CO2 [Pbcn], under 2 GPa pressure / HISS / calculated band-gap energy 9.51 eV
Ni6GaAl5 [Cmmm] / hybrid DFT (HSE06) / calculated band-gap energy 0.00 eV
MgCoIrSn [F-43m], (110) in-plane biaxial strain of +3% / DFT (PBEsol) / calculated band-gap energy 0.00 eV
orthorhombic MnCoSi, uniaxial [010] strain of -1% / DFT (r2SCAN) / calculated band-gap energy 0.00 eV
RbAmO2F2 [R-3m], (11-20) in-plane biaxial strain of +2.25% / hybrid DFT (HSE06) (remark: doubtful) / calculated band-gap energy 2.75 eV
Nb6FeSb2 [P-62m], on the lattice of Nb6FeBi2 / DFT (PBEsol) / calculated band-gap energy 0.00 eV
CS2 [Pnma], under 1 GPa pressure / DD-RSH-CAM / calculated band-gap energy 5.06 eV
3R-MoSe2, uniaxial [0001] strain of -1% / LDA (VWN) / calculated band-gap energy 0.84 eV; vs measured: MoSe2 (3-layer polytype, R3m): optical gap 1.4 eV (nanostructure, 2 layers, 4 K, photoluminescence)